DFT results

Compound; Space group; Case; Method; Remark; Result; experiment
Cd2SeS; Cmmm; -; r²SCAN+D4; -; "mean electronic relative permittivity 5.606; long-wavelength refractive index (mean over directions) 2.368"; Cd2SeS (alloy, P63mc): refractive index 2.35 (film, transmission)
Na2K2SSe; P4mm, no. 99; -; DFT (PBEsol); -; "mean electronic relative permittivity 3.999; long-wavelength refractive index (mean over directions) 2.000"; -
ordered AgBr0.2I0.8; I4/mmm, no. 139; +1% biaxial strain in the (110) plane; r2SCAN meta-GGA; -; "mean electronic relative permittivity 6.149; long-wavelength refractive index (mean over directions) 2.480"; -
LiNbO3-type zinc metagermanate; -; +2% uniaxial strain along [11-20], other dimensions held; r²SCAN+D3(BJ); -; "mean electronic relative permittivity 4.387; long-wavelength refractive index (mean over directions) 2.095"; -
Ca4NPTe; Cmcm, no. 63; -; r²SCAN+D4; -; "mean electronic relative permittivity 6.809; long-wavelength refractive index (mean over directions) 2.610"; -
MgCdPb4S2Se4; Cm; -; r2SCAN meta-GGA; -; "mean electronic relative permittivity 10.40; long-wavelength refractive index (mean over directions) 3.225"; -
CsRbMgCdP2; Pmm2, no. 25; -; DFT (PBEsol); doubtful; "mean electronic relative permittivity 7.626; long-wavelength refractive index (mean over directions) 2.762"; -
CsGeF3; P21/m, no. 11; -; DFT (PBEsol); -; "mean electronic relative permittivity 2.459; long-wavelength refractive index (mean over directions) 1.568"; -
RbHI2; I4/mcm, no. 140; -; DFT-LDA; -; "mean electronic relative permittivity 3.413; long-wavelength refractive index (mean over directions) 1.847; birefringence (extraordinary less ordinary index) -0.267"; -
Rb2NaRhH6; P-3m1; -; r2SCAN meta-GGA; -; "mean electronic relative permittivity 2.721; long-wavelength refractive index (mean over directions) 1.649; birefringence (extraordinary less ordinary index) -0.034"; -
ordered Mg0.5Zn0.5Se; I-42d, no. 122; -; r2SCAN meta-GGA; -; "mean electronic relative permittivity 5.178; long-wavelength refractive index (mean over directions) 2.276; birefringence (extraordinary less ordinary index) 0.016"; -
Ge4S2SeTe; Cm, no. 8; -; HLE16; doubtful; "mean electronic relative permittivity 22.22; long-wavelength refractive index (mean over directions) 4.714"; -
Sc2Ti2O7; C2/m, no. 12; -; r2SCAN meta-GGA; -; "mean electronic relative permittivity 4.280; long-wavelength refractive index (mean over directions) 2.069"; -
half-Heusler ZrRhBi; -; +1% biaxial strain in the (001) plane; DFT (PBEsol); doubtful; "mean electronic relative permittivity 19.12; long-wavelength refractive index (mean over directions) 4.372"; -
Cs2LiRhCl6; P-3m1; -; DFT-LDA; -; "mean electronic relative permittivity 3.320; long-wavelength refractive index (mean over directions) 1.822; birefringence (extraordinary less ordinary index) 0.020"; -
CsKWO2F4; Cm, no. 8; -; r2SCAN meta-GGA; -; "mean electronic relative permittivity 2.445; long-wavelength refractive index (mean over directions) 1.563"; -